Simulation summary

We ran PBE+D3(BJ) on fcc copper (pressure: 4 GPa) and found that its mean atomic volume is 11.0 Å³/atom. Measurements on Cu (Fm-3m) at ambient pressure find a volume of 11.58 Å³/atom (diffraction).
We ran PET-MAD-S 1.6+D3(BJ) (machine-learned potential) on In4AlAs5 [R3m] and found that its mean atomic volume is 26.9 Å³/atom.
When ReV2NbZr2 [C2/m] is calculated with PBE, the mean atomic volume is 17.8 Å³/atom.
When NbVO4 [Cmmm] is calculated with PBE, the mean atomic volume is 11.2 Å³/atom.
When MoGeO4 [I-4m2] (pressure: 6 GPa) is calculated with AM05, the mean atomic volume is 11.5 Å³/atom.
We ran rSCAN on fluorite-type nickel disilicide and found that its mean atomic volume is 13.0 Å³/atom. As measured, NiSi2 (Fm-3m) has a volume of 13.17 Å³/atom (diffraction).
We ran LDA on zirconium silicon sulfide [P4/nmm] and found that its mean atomic volume is 16.2 Å³/atom. Experimentally, it has a volume of 16.95 Å³/atom (diffraction).
When silica [I4/mmm] ((001) plane strained biaxially by +1.5%) is calculated with non-SCC DFTB (tight binding), the mean atomic volume is 16.9 Å³/atom. As measured, unstrained SiO2 (P3221) has a volume of 12.55 Å³/atom (diffraction).
When Ga3InSe4 [P3m1] ((0001) plane strained biaxially by -1.5%) is calculated with SevenNet-l3i5+D3(BJ) (machine-learned potential), the mean atomic volume is 25.2 Å³/atom.
When Mn2Cs6O5 [P42/mnm] is calculated with PBE+U, the mean atomic volume is 27.7 Å³/atom.
We ran r²SCAN on tin dioxide [P3121] and found that its mean atomic volume is 16.7 Å³/atom. When SnO2 (P42/mnm) is measured, the volume is 11.91 Å³/atom (diffraction).
We ran GFN1-xTB (tight binding) on Mo2SSe3 [P3m1] (remark: doubtful: it relaxed to a cell whose proportions differ from the given one's by over 8%) and found that its mean atomic volume is 19.6 Å³/atom.
When RuTiPb2O6 [I4/m] (+1.6% strain applied along the [001] axis) is calculated with r²SCAN, the mean atomic volume is 12.3 Å³/atom.
We ran CHGNet 0.3.0 (machine-learned potential) on otavite (cadmium carbonate) [R-3c] and found that its mean atomic volume is 12.1 Å³/atom. In experiments on it, the volume is 11.39 Å³/atom (diffraction).
We ran rev-vdW-DF2 on Ge2BiGaTe5 [P3m1] and found that its mean atomic volume is 29.0 Å³/atom.
When AlKSTe [Pmm2] (pressure: 4.5 GPa) is calculated with PBE+D4, the mean atomic volume is 28.3 Å³/atom.
We ran PBE+D3 on RbPbI2Br [P4/mmm] (at 1 GPa) and found that its mean atomic volume is 45.3 Å³/atom.
When Ga3InSb3As [Amm2] is calculated with MACE-MPA-0 (machine-learned potential), the mean atomic volume is 30.0 Å³/atom.
We ran PBE on hafnium titanate [C2/m] (C2/m ordering, 75% unlike pairs) and found that its mean atomic volume is 13.0 Å³/atom.
When GeSi5 [C2/m] is calculated with PET-OMAD-S (machine-learned potential), the mean atomic volume is 20.4 Å³/atom.
When Cd7SeTe6 [R-3m] is calculated with PBE, the mean atomic volume is 28.0 Å³/atom.
When TiSnPb2O6 [P4/mmm] (pressure: 6 GPa) is calculated with PET-MAD-S 1.6 (machine-learned potential), the mean atomic volume is 12.5 Å³/atom.
We ran PET-OMat-S (machine-learned potential) on Ni2Cu3Co3 [Pmm2] and found that its mean atomic volume is 11.2 Å³/atom.
When fluorite magnesium fluoride is calculated with SevenNet-0 (machine-learned potential), the mean atomic volume is 10.5 Å³/atom. In the lab, MgF2 (P42/mnm) shows a volume of 10.73 Å³/atom (diffraction).
We ran MACE-MPA-0 (machine-learned potential) on Zr3SrBa2O9 [P4/mmm] and found that its mean atomic volume is 15.2 Å³/atom.
When GeSiAs2O [Cc] ((100) plane strained biaxially by -1.2%) is calculated with PBEsol, the mean atomic volume is 19.9 Å³/atom.
We ran LDA on SnSiAs2 [P3m1] and found that its mean atomic volume is 24.8 Å³/atom.
When Ir2Ag2AlAs [P4mm] is calculated with PET-MAD-S 1.6 (machine-learned potential), the mean atomic volume is 17.0 Å³/atom.
We ran PBE+U on molybdenum ferrite [Imma] and found that its mean atomic volume is 11.9 Å³/atom.
When purple plague (AuAl2) [Fm-3m] (-1.5% strain applied along the [001] axis) is calculated with PBE, the mean atomic volume is 18.5 Å³/atom. Experiment gives unstrained AuAl2 (Fm-3m) a volume of 18.00 Å³/atom (diffraction).
We ran WC on hexagonal germanium dioxide and found that its mean atomic volume is 13.1 Å³/atom. Measurements on it find a volume of 13.54 Å³/atom (298 K, diffraction).
When NbTaO5 [P2/m] ((001) plane strained biaxially by +0.75%) is calculated with PBEsol, the mean atomic volume is 13.9 Å³/atom.